## hexagonal AgSn2Ti6 (P-62m, no. 189)
HSE results
enthalpy of formation: -0.10 eV/atom

## InAl4SbAs4 (R3m), -1% biaxial strain in the (11-20) plane
GGA-PBEsol results
minimum optical phonon frequency ω_min at the Γ point (imaginary modes negative): 35.73 cm⁻¹

## tetragonal HfO4Si (I41/amd, no. 141), -2% isotropic strain within the (110) plane
HSE results
remark: without LO-TO splitting
highest-frequency Γ mode without LO–TO splitting: 1060 cm⁻¹
expt.: unstrained HfO4Si (I41/amd): highest zone-centre phonon 1022 cm⁻¹ (powder, Raman spectroscopy)

## tetragonal MgOScY2 (P4/mmm, no. 123)
HSE results
calculated energy band gap: 0.00 eV

## Ta2WVC4 (Pmm2)
optPBE-vdW results
enthalpy of formation: -0.20 eV/atom

## tetragonal HfO6Pb2Ti (P4mm, no. 99)
MACE-MPA-0 (machine-learned potential) results
minimum optical phonon frequency ω_min at the Γ point (imaginary modes negative): -92.69 cm⁻¹

## triclinic Ga2O3S3Si2 (P1, no. 1), cell parameters taken from Al2Si2S3O3
GGA-PBEsol results
calculated energy band gap: 1.70 eV

## cubic AlGa3Ge4Pt4 (P-43m, no. 215)
r²SCAN results
minimum optical phonon frequency ω_min at the Γ point (imaginary modes negative): 82.19 cm⁻¹

## orthorhombic Ba4Pd4SeTe3 (Imm2, no. 44), +3% equibiaxial strain in (010), other strain components zero
GGA-PBEsol results
density of states N(E) averaged over approximately E_F ± 0.4 eV: 0.083 states/eV per atom
energy relative to the unstrained structure: 25.06 meV atom⁻¹
average in-plane stress (tensile positive): 4.558 GPa

## trigonal CY2 (P-3m1, no. 164)
AM05 results
remark: doubtful: it includes the strain energy of another functional's geometry
total energy with respect to the R-3m structure: 22.19 meV atom⁻¹

## Al6BAs7 (R3m)
PET-MAD-S 1.6 (machine-learned potential) results
elastic constant C44: 38.41 GPa
Poisson's ratio (Voigt–Reuss–Hill average): 0.255
H_V (empirical estimate): 6.462 GPa
longitudinal sound speed in the polycrystalline material: 5.833 km s⁻¹
aggregate shear-wave velocity V_S: 3.347 km s⁻¹
θ_D from elastic constants: 397.2 K

## hexagonal Au5La (P6/mmm, no. 191)
HSE results
enthalpy of formation: -0.47 eV/atom

## CdHgZn2Te2Se2 (Cm)
GGA-PBEsol results
VRH shear modulus G: 18.48 GPa
Young's modulus E in the Hill approximation: 49.40 GPa
highest phonon frequency at q = 0 for the cell used in the calculation: 208.7 cm⁻¹
energy of mixing ΔE_mix (reference states: CdHgZn2Te4 and CdHgZn2Se4, both in space group Cm): 11.83 meV atom⁻¹
Poisson's ratio (Voigt–Reuss–Hill average): 0.336
longitudinal sound speed in the polycrystalline material: 3.441 km s⁻¹

## Ge11C5 (P3m1)
r²SCAN results
volumetric mass density: 5.141 g cm⁻³
average nearest-neighbor distance: 2.081 angstrom
cell length a: 3.683 angstrom
length of lattice vector c: 23.61 angstrom
⟨d⟩ from the C site to its 4 NNs: 2.076 angstrom

## HfSi2GeO8 (Cmm2)
r²SCAN results
calculated lowest direct band-gap energy E_dir: 3.459 eV

## tetragonal GaMg3N3 (P4/mmm, no. 123)
SevenNet-0 (machine-learned potential) results
incompressibility: 116 GPa